[DFT-r2SCAN] CoCr2SnO6 [R3]: volume = 10.4 Å³ per atom
[vdW-DF-cx] YFe2Ga2C [No. 123]: volume = 13.4 Å³ per atom
[DFT-r2SCAN] Cu2Lu2STe3 [No. 5]: volume = 24.9 Å³ per atom
[DFT-r2SCAN] Ta2MoN3 [No. 155], -1% strain applied along the [0001] axis: volume = 10.5 Å³ per atom
[OFR2] AuHg2AlS4 [No. 121]: volume = 23.1 Å³ per atom
[DFT-PBEsol] BaScAgS2Se [No. 63], at a pressure of 2 GPa: volume = 22.2 Å³ per atom
[rMS-RPBEl] GaAlN2 [No. 123], under biaxial strain of -2% in the (100) plane: volume = 8.8 Å³ per atom
[DFT (LDA)] Cu2ZnSnS4 [No. 121], -1.5% strain applied along the [100] axis: volume = 18.8 Å³ per atom [lab value: unstrained Cu2ZnSnS4 (I-4): volume 20.02 Å³/atom (293 K, diffraction)]
[DFT-r2SCAN] C2NbMo3 [No. 164]: volume = 12.8 Å³ per atom
[DFT-PBEsol] VTiCN [No. 160], at a pressure of 5 GPa: volume = 8.9 Å³ per atom
[HISS] SrAuBi [No. 109]: volume = 31.0 Å³ per atom [lab value: SrAuBi (P63/mmc): volume 28.80 Å³/atom (diffraction)]
[PET-OMAD-S+D3(BJ) (machine-learned potential)] BiSbSTe2 [Cm], +2% uniaxial strain along [010]: volume = 28.1 Å³ per atom
[DFT (LDA)] SrMgCu [No. 129]: volume = 23.8 Å³ per atom
[DFT-HSE06] Ge3Si2C3 [Fmm2]: volume = 13.3 Å³ per atom
[r2SCAN+rVV10] Ta2MoCu6Al3 [No. 65]: volume = 13.4 Å³ per atom
[SG4] SbNbO4 [No. 36], under biaxial strain of -0.8% in the (001) plane: volume = 13.6 Å³ per atom [lab value: unstrained SbNbO4 (Pna21): volume 13.47 Å³/atom (diffraction)]
[DFT-r2SCAN] K2Ti2O5 [C2/m]: volume = 15.6 Å³ per atom
[PET-MAD-S 1.6 (machine-learned potential)] Cs2AlH5 [No. 123]: volume = 20.0 Å³ per atom
[DFT (LDA)] ZrPd2Ga [No. 225]: volume = 15.7 Å³ per atom
[MS-B86bl] orthorhombic Ba2In2O5, under biaxial strain of -1% in the (001) plane: volume = 17.3 Å³ per atom [lab value: unstrained Ba2In2O5 (Ima2): volume 16.97 Å³/atom (diffraction)]
[MACE-MPA-0 (machine-learned potential)] Cs3Au2Cl2Br3 [I4/mmm]: volume = 39.6 Å³ per atom
[DFT-HSE06] CsRbAuI [No. 216]: volume = 44.1 Å³ per atom
[DFT-HSE06] Cd4MgSeTe4 [No. 119]: volume = 33.7 Å³ per atom
[DFT (LDA)] La4SiGeS2 [No. 119]: volume = 26.3 Å³ per atom